vanadium dioxide [Fm-3m, #225] by SevenNet-l3i5 (machine-learned potential) -> cell volume per atom 9 Å³ per atom; vs observed: VO2 (P21/c): volume 9.79 Å³/atom (diffraction)
Mg6SeTe5 [Cmmm, #65], +0.8% equibiaxial strain in (001) by MACE-MPA-0 (machine-learned potential) -> cell volume per atom 26 Å³ per atom
STeW [P-6m2, #187] by rVV10 -> cell volume per atom 22 Å³ per atom
BGa2N4Y [Pm, #6] by DFT-PBE -> cell volume per atom 11 Å³ per atom
AlN2P [Amm2, #38] by PBE+D3(BJ) -> cell volume per atom 12 Å³ per atom
BaSrZr2O6 [P4/mmm] by PET-MAD-S 1.6 (machine-learned potential) -> cell volume per atom 15 Å³ per atom
N3NbTiZr [Imm2, #44], -0.8% equibiaxial strain in (001) by RPBE -> cell volume per atom 11 Å³ per atom
AsBCa [C2/m, #12] by DFT-r2SCAN -> cell volume per atom 22 Å³ per atom
titanium nitride by r²SCAN+rVV10 -> cell volume per atom 9 Å³ per atom; vs observed: volume 9.49 Å³/atom (diffraction)
ZnMnSeTe [R-3m] by DFT (LDA) -> cell volume per atom 19 Å³ per atom
FeNi6Al [P4/mmm] by EAM (force field) -> cell volume per atom 11 Å³ per atom
cadmium selenite [Pnma, #62] by MACE-MPA-0 (machine-learned potential) -> cell volume per atom 14 Å³ per atom; vs observed: volume 13.43 Å³/atom (298 K, diffraction)
alpha-germanium selenide, -2% equibiaxial strain in (100) by rVV10 -> cell volume per atom 24 Å³ per atom; vs observed: unstrained GeSe (Pnma): volume 22.91 Å³/atom (diffraction)
Ba2TiHfO6 [Fm-3m] by DFT-PBE -> cell volume per atom 14 Å³ per atom
Ba3Hf2TiO9 [P-3m1] by PW91 -> cell volume per atom 14 Å³ per atom
manganese selenide [F-43m, #216], ferromagnetic by DFT-r2SCAN -> cell volume per atom 26 Å³ per atom; vs observed: MnSe (F-43m): volume 24.64 Å³/atom (diffraction)
Ge2N4Sn [P2_1/m, #11] by MACE-MPA-0 (machine-learned potential) -> cell volume per atom 14 Å³ per atom
BiS2Sb [P3m1, #156] by PET-OMat-S+D3(BJ) (machine-learned potential) -> cell volume per atom 26 Å³ per atom
ordered In0.5Ga0.5N [P3m1, #156], +2.4% equibiaxial strain in (0001) by DFT-PBEsol -> cell volume per atom 14 Å³ per atom
ordered ZnSn0.5Ge0.5O3 [R3, #146] by MACE-MPA-0 (machine-learned potential) -> cell volume per atom 11 Å³ per atom
Ta2TiW [C2/c, #15] by DFT-PBE -> cell volume per atom 17 Å³ per atom
SSe2Sn6Te3 [C2, #5] by PET-OMAD-S (machine-learned potential) -> cell volume per atom 28 Å³ per atom
Pt8GeSi7 [Pm], -1.5% biaxial strain in the (100) plane by SevenNet-0 (machine-learned potential) -> cell volume per atom 16 Å³ per atom
B3Ge3Sc [R3m, #160] by DFT-PBEsol -> cell volume per atom 16 Å³ per atom
GeTeZr [P4/nmm, #129], -2.4% strain applied along the [001] axis by PBE+D3(BJ) -> cell volume per atom 21 Å³ per atom; vs observed: unstrained GeTeZr (P4/nmm): volume 21.42 Å³/atom (diffraction)
AuPdSn8 [C222, #21] by PET-MAD-S 1.6 (machine-learned potential) -> cell volume per atom 25 Å³ per atom
quartz (silica) [P3_221, #154], -1% equibiaxial strain in (0001) by DFT-PBEsol -> cell volume per atom 13 Å³ per atom; vs observed: unstrained SiO2 (P3121): volume 12.58 Å³/atom (diffraction)
gold(I) chloride [I4/mmm, #139] by rev-vdW-DF2 -> cell volume per atom 21 Å³ per atom
CdZn3O4 [Amm2], +3% biaxial strain in the (001) plane by DFT-PBE -> cell volume per atom 14 Å³ per atom
Co12TaTiW2 [Amm2, #38], -1.5% equibiaxial strain in (001) by EAM (force field) -> cell volume per atom 12 Å³ per atom
Ga3In4Sb7 [R3m, #160], R3m ordering, 29% unlike pairs by DFT-PBEsol -> cell volume per atom 32 Å³ per atom
indium nitride by DFT-PBEsol -> cell volume per atom 15 Å³ per atom; vs observed: volume 15.39 Å³/atom (diffraction)